DFT results

Crystal; Space group; Case; Method; Remark; Result; expt.
HfO2: monoclinic HfO2 with 2 Al added, and 2 Hf and 1 O removed, structure 0baa41; -; -; our DFT code (PBEsol); -; energy from the start -0.68 eV; -
beta-V2N; P-31m; (21-31) surface; r2SCAN; -; surface energy 2.85 J/m²; -
LaAl2Si2(0001) surface; P-3m1; -; r2SCAN; -; work function 4.31 eV; -
HgTh2N2; I4/mmm; -; r2SCAN; -; "density 10.59 g/cm³; energy above competing phases -34 meV/atom; cohesive energy 5.90 eV/atom; states at Fermi level 0.32 per eV per atom"; -
Na2SrMgV2O8; P-3m1; -; r2SCAN; -; volume 12.9 Å³ per atom; -
RhSbS(2 0 1) surface; P213; -; r2SCAN+rVV10; -; surface energy 1.60 J/m²; -
Zr2Ni; I4/mmm; -; r2SCAN; -; formation energy -0.23 eV per atom; Zr2Ni (I4/mcm): formation enthalpy = -0.323 eV per atom (by direct synthesis calorimetry)
10^20.35 cm⁻³ Nb-doped WS2 from growth at 1100 °C and anion share 0.85; -; -; our DFT code (r2SCAN); an upper limit; log10 of the compensating charge per cm³ 12; -
Pt5Au(1 0 0) surface; P4/mmm; -; PET-MAD; -; "transition-state energy for splitting H2O by a learned potential, which relaxed the structures 0.05 eV; adsorption energy of whole H2O by a learned potential, which relaxed the structures -0.66 eV; energy of H2O's fragments side by side by a learned potential, which relaxed the structures -0.08 eV"; -
Rb20Na6Si6O25; R-3; -; a learned potential, on a structure that the potential relaxed and DFT didn't; -; "volume by a learned potential, on a structure that it relaxed and DFT didn't 19.87 Å³ per atom; formation energy by a learned potential, on a structure that it relaxed and DFT didn't -2.172 eV per atom; energy above rivals by a learned potential, on a structure that it relaxed and DFT didn't 55 meV per atom"; -
BaAg2; Imma; -; PBEsol; -; volume 26.7 Å³ per atom; volume = 27.99 Å³/atom (293 K, diffraction)
OsGe2; C2/m; -; HSE06; -; calculated least direct gap 0.79 eV; -
HoThAl4; I-4m2; -; r2SCAN; -; formation energy -0.46 eV per atom; -
TiVCo2As2; P-4m2; -; r2SCAN; -; "largest atomic moment 1.26 μB; magnetisation 0.14 T; size of the spin polarisation at Fermi level 100 %; lead of parallel spins over the best other order 19.1 meV per magnetic atom"; -
Cs5GdO4; Cmc21; -; r2SCAN; -; formation energy -1.74 eV per atom; -
Li2Ca2O3; R-3m; -; r2SCAN; -; "hole self-trapping energy 0.38 eV; depth of the self-trapped hole's level 1.41 eV"; -
δ-TaON; -; -; r2SCAN; -; formation energy -2.11 eV per atom; -
Fe3GeTe2; P63/mmc; -; r2SCAN+rVV10; -; formation energy -0.08 eV per atom; -
Σ5(210) grain boundary in gold with segregated yttrium; -; -; VASP (PBEsol); -; "boundary energy 0.096 J/m²; work of separation 2.27 J/m²; segregation energy -0.971 eV per solute; segregation energy of the least bound solute -0.971 eV"; -
GaAs doped to 10^20.44 cm⁻³ with zinc, grown at 1000 °C in 10^−1 bar of hydrogen with the anion chemical potential a fraction 0.55 of the way from the anion-poor to the anion-rich limit, and subsequently annealed at 550 °C; -; -; our DFT code (r2SCAN); -; "log10 of the holes per cm³ 20.44; acceptor level 0.0222 eV; supersaturation -0.237 eV"; -
palladium homoepitaxy on the (100) surface at a growth temperature of 325 K and a growth rate of 0.02 ML/s; -; -; PBE barriers and bonds in kinetic Monte Carlo; -; "log10 of the islands per cm² 13.12; seed left bare at 1 ML 15.2 %"; -
Ca2P2Se6; R-3; -; r2SCAN+rVV10; -; "density 3.82 g/cm³; energy above competing phases 48 meV/atom; cohesive energy 3.79 eV/atom"; -
ZnHfS3; Pnma; P at the S position (P_S); the study of a defect (r2SCAN, against HSE06's band edges); -; defect's formation energy in mid-gap, under the growth that favours it 1.15 eV; -
PbSeO3; P21/m; -; r2SCAN; -; magnetic moment 0.00 μB per atom; -
ordered Mg0.75Zn0.25O; I4/mmm; -; r2SCAN; -; magnetic moment 0.00 μB per atom; -
BaIr2B2; I4/mmm; -; r2SCAN; -; "density 10.15 g/cm³; energy above competing phases -46 meV/atom; cohesive energy 6.34 eV/atom; states at Fermi level 0.23 per eV per atom"; -
BaPtSi3; I4mm; -; PBE; -; "density 6.96 g/cm³; energy above competing phases -40 meV/atom; cohesive energy 4.84 eV/atom; states at Fermi level 0.34 per eV per atom"; -
matlockite-type SrBrF; P4/nmm; -; vdW-DF3-opt2; -; "density 4.81 g/cm³; energy above competing phases -67 meV/atom"; -
TbTh2Al5Ge2; Cmmm; no spin; r2SCAN; -; volume 21.5 Å³ per atom; -
NaMgIrH6; F-43m; -; r2SCAN; -; magnetic moment 0.00 μB per atom; -
PbZrSi2O8; P2/c; -; r2SCAN+rVV10; -; "density 5.22 g/cm³; cohesive energy 5.86 eV/atom"; -
AcN; Fm-3m; -; r2SCAN+rVV10; -; "density 9.54 g/cm³; energy above competing phases -165 meV/atom; cohesive energy 5.67 eV/atom"; -